DFT results

Calculations on calcite-type ScBO3 [R-3c] with WC yield a calculated lowest direct bandgap of 4.234 eV. With HSE06@PBE, we obtain for Rb2HgO2 [I4/mmm, no. 139] (biaxially strained by -3% in the (110) plane) a calculated lowest direct bandgap of 3.771 eV. Calculations on ordered Mg0.6Zn0.4Se [C2/m, no. 12] with DFT-HSE06 yield a calculated lowest direct bandgap of 1.449 eV. With DFT-PBEsol, we obtain for LaLuCu2O2Se2 [P4mm] a calculated lowest direct bandgap of 1.060 eV. Calculations on Cu2InGaSe2Te2 [C2] (+1.5% biaxial strain in the (001) plane) with DFT-HSE06 yield a calculated lowest direct bandgap of 0.929 eV, an E(ε) − E(0) of 3.697 meV per atom and an average in-plane stress (tensile positive) of 1.482 GPa. Calculations on B2AsN [P-4m2, no. 115] with B3PW91 yield a calculated lowest direct bandgap of 1.235 eV. Calculations on YOI [R-3m, no. 166] with rVV10 yield a calculated lowest direct bandgap of 2.187 eV. With DFT (LDA), we obtain for C2H3CuClN [P21/m, no. 11] a calculated lowest direct bandgap of 2.682 eV. Calculations on LiAl2S3I [Cm, no. 8] with RS-DDH yield a calculated lowest direct bandgap of 3.908 eV. Calculations on ordered Mg0.5Zn0.5Te [R3m, no. 160] (biaxially strained by -0.75% in the (0001) plane) with DFT-PBEsol yield a calculated lowest direct bandgap of 1.343 eV. As measured, unstrained Cu2O (cuprite, simple cubic, Pn-3m) has a band gap of 2.12 eV (300 K, time-resolved two-photon photoemission). With HSE12s, we obtain for Cu2O [Pn-3m, no. 224] (uniaxial strain ∥ [111]: +2.25%, transverse dimensions constant) a calculated lowest direct bandgap of 2.205 eV. Calculations on K5H3F2 [C2/m, no. 12] with rev-vdW-DF2 yield a calculated lowest direct bandgap of 4.005 eV. With r²SCAN+D4, we obtain for KAgO2 [C2/c] a calculated lowest direct bandgap of 1.831 eV. With vdW-DF3-opt1, we obtain for CsGaBr3 [C2/m] a calculated lowest direct bandgap of 2.829 eV. Calculations on antifluorite Mg2C with vdW-DF-cx yield a calculated lowest direct bandgap of 1.278 eV. With DFT (LDA), we obtain for GaAlB3N5 [R3m, no. 160] (+1.5% equibiaxial strain in (0001), other strain components zero) a calculated lowest direct bandgap of 3.647 eV. With B3LYP, we obtain for Be4Si3CN8 [C2] (-3.6% uniaxial strain along [001], other dimensions held) a calculated lowest direct bandgap of 5.638 eV. With DFT-HSE06, we obtain for Zn2InGa3O8 [R-3m] a calculated lowest direct bandgap of 3.859 eV. With evGW0@PBEsol, we obtain for Ba2MgSeO6 [Fm-3m] a calculated lowest direct bandgap of 3.380 eV. With BLYP, we obtain for ordered Mg0.6Zn0.4Se0.4Te0.6 [R3m, no. 160] a calculated lowest direct bandgap of 0.784 eV. With DFT-PBEsol, we obtain for LiSr2AgSb2 [P-6m2, no. 187] a calculated lowest direct bandgap of 0.601 eV. Calculations on HfZr2S3Se3 [P3m1, no. 156] with HSEsol yield a calculated lowest direct bandgap of 1.967 eV. Calculations on ordered In0.375Ga0.625Se0.625S0.375 [P3m1, no. 156] (biaxially strained by +1.5% in the (0001) plane) with HSE06+D3(BJ) yield a calculated lowest direct bandgap of 1.301 eV, an E(ε) − E(0) of 3.881 meV per atom and an average in-plane stress (tensile positive) of 1.675 GPa. Calculations on Ga2AlP2N [Cm, no. 8] with evGW@r²SCAN yield a calculated lowest direct bandgap of 1.726 eV.